compound; space group; system; measured; method; remark; result
KVTe2; R3m; -; -; SevenNet-0 (machine-learned potential); -; "elastic constant C44 12.42 GPa; Poisson's ratio (Hill average) 0.322; longitudinal speed of sound in a polycrystal 3.382 km/s; transverse speed of sound in a polycrystal 1.733 km/s; elastic Debye temperature 183.8 K"
CuFeNi4O8; F-43m; -; -; r2SCAN meta-GGA; -; largest spin moment on one atom 3.890 μB
InGa2Al3P6; Cm; -; -; GFN1-xTB (tight binding); -; volume 22.4 Å³/atom
Al6WO12; R-3; -; -; DFT-LDA; doubtful: it includes the strain energy of another functional's geometry; formation energy -3.10 eV/atom
Cr2MnPt3Ni2; Cmmm; -; -; LDA (VWN); not the ground state; net magnetic moment 0.93 μB/atom
RbSn2AsBr2; P-6m2; +0.75% [1-100]/[11-20] shear strain; -; DFT (PBEsol); -; "energy relative to the unstrained cell 0.038 meV/atom; shear stress 0.060 GPa"
Lu2InGaO6; P-3m1; -; -; MACE-MPA-0 (machine-learned potential); -; lowest optical phonon at the zone centre (negative if imaginary) -142.7 cm⁻¹
SnSi3O8; Pmmm; -; -; DFT (PBEsol); -; volume 9.0 Å³/atom
2H-aluminum nitride; -; -; volume 10.43 Å³/atom (diffraction); RPBE; -; volume 10.7 Å³/atom
AlB2-type holmium diboride; -; -1% isotropic strain within the (0001) plane; HoB2 (P6/mmm): net moment 3 μB/atom (in a field of 5 T, at 2 K, by magnetisation, on a single crystal); WC; -; net magnetic moment 1.28 μB/atom
NaBiO2; C2/c; +0.75% uniaxial strain along [001]; -; DFT (PBE); -; "hole mass (harmonic mean over directions) 0.673 m_e; energy relative to the unstrained cell 0.288 meV/atom; uniaxial stress, positive in tension 0.886 GPa"
SnPtS2Se2; C2/m; -; -; r²SCAN+rVV10; -; hole mass (harmonic mean over directions) 0.410 m_e